Crystal, Symmetry, Case, observed, Functional, Remark, Result
cubic RuSi (ruthenium monosilicide), No. 198, on the lattice of CoSi, -, DFT-PBE, -, bulk modulus B0 522 GPa
orthorhombic MoO3 (molybdic oxide), No. 40, -, MoO3 (Pnma): volume 12.69 Å³/atom (diffraction), SevenNet-0+D3(BJ) (machine-learned potential), -, average volume per atom 15.6 Å3/atom
Al2AsSb, R3m, -, -, PET-OMat-S (machine-learned potential), -, elastic modulus C44 29.02 GPa
In5Al2P4As3, R3m, -, -, GFN1-xTB (tight binding), -, arithmetic mean of the Voigt and Reuss shear moduli 20.14 GPa; Hill-averaged Young's modulus 54.44 GPa; elastic modulus C11 90.18 GPa; elastic modulus C12 47.82 GPa; elastic modulus C13 41.79 GPa; elastic modulus C33 106.6 GPa
HfTi3O8, C2/m, -, -, DFT-PBEsol, doubtful, electron effective mass m* 0.91 m0
wurtzite cadmium monoxide, -, -, CdO (Fm-3m): Debye temperature 450 K, SevenNet-0 (machine-learned potential), -, elastic modulus C44 17.60 GPa; Poisson's ratio (Hill) 0.402; polycrystalline longitudinal sound velocity 4.227 km s⁻¹; polycrystalline transverse sound velocity 1.712 km s⁻¹; Debye temperature from elastic constants 224.3 K
HgSnSTe, P4/mmm, at 4 GPa, -, DFT (LDA), -, electronic DOS in a window of about ±0.2 eV centered on the Fermi energy 0.254 states/eV per atom; mean Fermi velocity ⟨vF⟩ 7.898 10⁵ m/s
monoclinic Fe4CoNi, No. 6, -, -, PET-OMat-S (machine-learned potential), -, enthalpy of formation 0.00 eV/atom